Task: estimate the DFT (LDA) result for SrCaTi2O6 [I-42m] (+1.6% biaxial strain in the (001) plane, other dimensions held) (remark: doubtful).
Answer: directional harmonic mean hole mass ⟨1/mh*⟩⁻¹ 1.787 m₀

Q: What does PBEsol+D3 give for Ga4AsSb3 [Amm2]?
A: The average volume per atom is 26.7 Å3/atom.

Task: estimate the DFT (LDA) result for aluminum chloride (AlCl3) [C2/m] ([010] axis strained uniaxially by +1%).
Answer: direction-averaged optical dielectric constant 3.193 and directionally averaged long-wavelength refractive index 1.787
In the lab, unstrained AlCl3 (C2/m) shows a refractive index of 1.56 (at 589 nm).

Task: estimate the DFT (r2SCAN) result for CoAuGa2Al2 [R-3m].
Answer: ΔEf -0.28 eV per atom

Q: What does DFT (r2SCAN) give for wurtzite InN [P63mc]?
A: The average volume per atom is 15.6 Å3/atom.
Experimentally, it has a volume of 15.39 Å³/atom (diffraction).

Task: estimate the revPBE result for Cu3Au-type HfIr3.
Answer: incompressibility 268 GPa
Measurements on it find a bulk modulus of 297.9 GPa (sound velocity).

Task: estimate the MACE-MPA-0 (machine-learned potential) result for CsCaClI2 [P4/mmm].
Answer: ΔEf -1.97 eV per atom

Task: estimate the optB88-vdW result for silver (Ag) [Im-3m].
Answer: average volume per atom 18.0 Å3/atom
As measured, Ag (Fm-3m) has a volume of 17.05 Å³/atom (293 K, diffraction).

Task: estimate the MACE-MPA-0 (machine-learned potential) result for WC-type NbN [P-6m2].
Answer: E − EWZ -314.6 meV/atom

Q: What does rigid-ion Morse (force field) give for gadolinium oxide (Gd2O3) [P-4m2]?
A: The relative energy E_rel (reference: Ia-3 structure) is 363.1 meV/atom.

Q: What does DFT (LDA) give for CoAgAl2 [P4/mmm] (-3.6% biaxial strain in the (001) plane)?
A: The D(E) averaged from about 0.2 eV below to about 0.2 eV above EF is 0.527 states/eV per atom, the Fermi velocity averaged over the Fermi surface is 4.402 10⁵ m/s, the largest atomic spin magnetic moment is 0.000 μ_B, the E_strain is 15.42 meV/atom and the mean in-plane stress (negative in compression) is -5.611 GPa.

Task: estimate the SevenNet-l3i5 (machine-learned potential) result for NaSc2NbO6 [P4mm].
Answer: ΔEf -2.74 eV per atom

Task: estimate the DFT (LDA) result for CaCu5-type lanthanum pentanickel (under biaxial strain of +0.5% in the (0001) plane).
Answer: D(E) averaged from about 0.2 eV below to about 0.2 eV above EF 1.019 states/eV per atom, electron spin polarization in an energy window around EF -21.82 %, largest atomic spin magnetic moment 0.277 μ_B, E_strain 0.688 meV/atom and mean in-plane stress (negative in compression) 1.398 GPa

Q: What does r2SCAN0 give for GaAlSb2 [P3m1]?
A: The calculated Eg is 1.73 eV.

Task: estimate the PBE+D3(BJ) result for YSbTe4 [P-6m2].
Answer: D_calc 6.288 g/cm³, mean nearest-neighbour distance 3.052 Å, unit cell dimension a 4.226 Å, c 12.31 Å and average nearest-neighbor distance at the 6-coordinate Y site 3.016 Å

Q: What does DFT (r2SCAN) give for chalcopyrite zinc tin phosphide [I-42d]?
A: The incompressibility is 74 GPa.
As measured, it has a bulk modulus of 69.4 GPa (chalcopyrite, 298 K).

Task: estimate the PET-OMat-S (machine-learned potential) result for Hg2SeTe [R3m].
Answer: arithmetic mean of the Voigt and Reuss shear moduli 14.08 GPa, Young's modulus E in the Hill approximation 37.42 GPa, c11 59.69 GPa, c12 26.85 GPa, c13 22.53 GPa and c33 64.25 GPa

Task: estimate the PBE+D3(BJ) result for BiSbS3 [R3m] ([1-100] axis strained uniaxially by -3%).
Answer: average lateral strain 1.004 %

Q: What does hybrid DFT (HSE06) give for TiGe [F-43m] (in the unit cell of SnGe)?
A: The calculated Eg is 0.85 eV.

Q: What does DFT-PBEsol give for WMo [Cmmm] (under biaxial strain of -1% in the (100) plane)?
A: The Fermi-level density of states is 0.530 states/eV per atom, the Fermi velocity averaged over the Fermi surface is 8.194 10⁵ m/s, the E_strain is 5.794 meV/atom and the mean in-plane stress (negative in compression) is -5.900 GPa.

Q: What does DFT (r2SCAN) give for γ-TaNO (under biaxial strain of +0.8% in the (001) plane) (remark: doubtful)?
A: The directional harmonic mean hole mass ⟨1/mh*⟩⁻¹ is 1.222 m₀.

Task: estimate the DFT-PBEsol result for MnFePtPd5 [Pmmm] (on the lattice of MnFePtNi5).
Answer: mean nearest-neighbour distance 2.519 Å and average nearest-neighbor distance at the 12-coordinate Pd site 2.527 Å

Q: What does hybrid DFT (HSE06) give for a two-dimensional crystal of InB2N3 (in-plane uniaxial ε = +3%, ⊥ shortest lattice translation)?
A: The calculated Eg is 4.28 eV.

Q: What does DFT (LDA) give for Ru3ZrN4 [C2/m]?
A: The average volume per atom is 9.9 Å3/atom.

Task: estimate the DFT (LDA) result for TaMo [Cmmm].
Answer: average volume per atom 16.1 Å3/atom

Task: estimate the DFT-PBE result for GaTaCl8 [P2] (remark: doubtful).
Answer: directional harmonic mean hole mass ⟨1/mh*⟩⁻¹ 4.024 m₀

Task: estimate the DFT-PBE result for Ba2CaHf3O9 [P4/mmm].
Answer: average volume per atom 14.5 Å3/atom

Task: estimate the rSCAN result for MgY2O4 [I4/mmm] (in the unit cell of MgLa2O4).
Answer: calculated lowest direct bandgap 3.408 eV

Q: What does DFT-PBEsol give for Lu2Si2O7 [C2/m] (+2% biaxial strain in the (010) plane, other dimensions held) (remark: doubtful)?
A: The directional harmonic mean hole mass ⟨1/mh*⟩⁻¹ is 2.148 m₀.

Task: estimate the DFT (r2SCAN) result for TiWN2 [R-3m].
Answer: average volume per atom 9.8 Å3/atom

Q: What does DFT (r2SCAN) give for akimotoite (MgSiO3) [R-3]?
A: The unit cell dimension a is 4.730 Å, the c is 13.54 Å, the D_calc is 3.813 g/cm³, the mean nearest-neighbour distance is 1.810 Å, the distance from magnesium to the closest atom in its first coordination shell is 1.991 Å and the longest Mg bond length in the first coordination shell is 2.162 Å.
Measurements on it find a = 4.728, c = 13.558 Å (single crystal, single-crystal X-ray diffraction) and a density of 3.81 g/cm³ (ilmenite, from X-ray cell).

Q: What does DFT-PBEsol give for corundum-type gallium oxide (under biaxial strain of -0.8% in the (0001) plane)?
A: The calculated lowest direct bandgap is 3.029 eV.
Experiment gives unstrained Ga2O3 (α (corundum), R-3c) a smallest direct gap of 5.3 eV.